Q: What does GGA-PBEsol give for BaAl2O4 (C2) (-3.6% uniaxial strain along [001]) (remark: doubtful)?
A: The shortest distance from Ba to its first shell of neighbours is 2.655 Å.

Q: What does HSE06 give for TaW4 (R-3m)?
A: The volume is 16 Å³ per atom.

Q: What does r²SCAN give for Sc3Pb2 (R-3m)?
A: The volume is 27 Å³ per atom.

Q: What does r²SCAN+rVV10 give for TlHgFCl2 (P21/m)?
A: The mean distance from the Hg site to its first shell of neighbours is 2.313 Å.

Q: What does r²SCAN give for Pb2Si3Ge5 (R3m) (remark: metallic, and in good metals electrons carry most of the heat; the lattice part leaves out scattering by electrons, so may be too high)?
A: The lowest optical phonon at the zone centre (negative if imaginary) is 27.40 cm⁻¹, the mean lattice thermal conductivity at 300 K is 11.70 W/(m K), the lattice thermal conductivity across the c axis at 300 K is 14.90 W/(m K) and the mean lattice thermal conductivity at 300 K with a single isotope of each element is 12.69 W/(m K).

Task: estimate the DD-RSH-CAM result for ScAlWO6 (P-31c).
Answer: calculated band gap 5.0 eV

Q: What does HSE06+D3(BJ) give for MgBi2F12 (P-1)?
A: The volume is 14 Å³ per atom.

Q: What does MACE-MPA-0 (machine-learned potential) give for CuAgMnSbS4 (I-4)?
A: The highest zone-centre vibration of the computed cell is 262.8 cm⁻¹.

Task: estimate the r²SCAN result for Zr2VFe3 (R-3m) (at 8 GPa) (remark: doubtful).
Answer: volume 14 Å³ per atom

Q: What does vdW-DF2 give for CuC4N2H4Cl2 (C2/m) (at 6 GPa)?
A: The volume is 10 Å³ per atom.
In the lab, CuC4N2H4Cl2 (C2/m) at ambient pressure shows a volume of 11.75 Å³/atom (295 K, diffraction).

Q: What does LDA give for MnAlF5 (Immm) (+2.4% biaxial strain in the (100) plane, other dimensions held)?
A: The magnetic moment is 0.7 μB per atom.

Q: What does PET-MAD-S 1.6 (machine-learned potential) give for InGaSn2 (P4/mmm)?
A: The elastic constant C11 is 56.26 GPa, the elastic constant C12 is 41.32 GPa, the elastic constant C13 is 41.60 GPa, the elastic constant C33 is 50.55 GPa and the elastic constant C44 is 10.67 GPa.

Task: estimate the rev-vdW-DF2 result for La6As3P (Cm).
Answer: density of states within about 0.2 eV of the Fermi level 0.797 states/eV per atom

Q: What does GGA-PBEsol give for TiHfN2 (R-3m)?
A: The formation energy is -1.9 eV per atom.

Q: What does HSE06 give for CdMg2S2Se (R3m) (at 2 GPa)?
A: The calculated smallest direct gap is 2.642 eV.

Q: What does GGA-PBEsol give for CsKBr2 (R-3m)?
A: The electron effective mass is 0.37 electron masses.